DFT results

rutile TiO2 (P42/mnm), (100) surface, 9.2 Å film
functional: PBEsol
IP: 7.70 eV
expt.: TiO2 (P42/mnm): ionisation energy = 7.57 eV (single crystal, (001) face, UPS work function plus XPS valence-band edge)

Ge4SSe3, sheet
functional: HSE06
IP: 4.48 eV

ordered Mo$_{0.5}$W$_{0.5}$S$_{2}$ (Cm, monoclinic), 2D slab, 1L nanosheet
functional: LDA
IP: 6.06 eV

gallium monoselenide (P$\bar{6}$m2, hexagonal), 2D slab, 4-layer slab
functional: LDA
IP: 5.40 eV
expt.: GaSe (P-6m2): ionisation energy = 5.4 eV (ultraviolet photoemission in ultrahigh vacuum)

GeBi$_{2}$S$_{2}$Te$_{2}$ (R3m, rhombohedral), 2D slab, 2-layer slab
functional: rVV10
remark: doubtful
IP: 5.17 eV

(010) Si$_{2}$GeN$_{4}$ surface (P2$_{1}$/m, monoclinic), 7.4 Å thick film
functional: PBEsol
IP: 5.63 eV

(10$\bar{1}$0) dicalcium nitride hydride surface (P$\bar{3}$m1, trigonal), 6.0 Å thick film
functional: vdW-DF-C09
IP: 3.28 eV

(010) Sc$_{4}$AlInN$_{6}$ surface (C2/m, monoclinic), 14.0 Å thick film
functional: PBEsol
IP: 3.47 eV

α-V2O5 (Pmmn), sheet, 1 layer
functional: r2SCAN+rVV10
IP: 9.17 eV

(110) ordered Ge$_{0.5}$Si$_{0.5}$O$_{2}$ surface (I4$_{1}$md, tetragonal), 4.3 Å thick film
functional: HSE06@PBE
IP: 10.05 eV

orthorhombic silicon monophosphide (Cmc2$_{1}$, orthorhombic), 2D slab, 2-layer slab
functional: rev-vdW-DF2
IP: 5.70 eV

(110) rutile magnesium difluoride surface, 16.4 Å thick film
functional: r2SCAN+D4
IP: 9.29 eV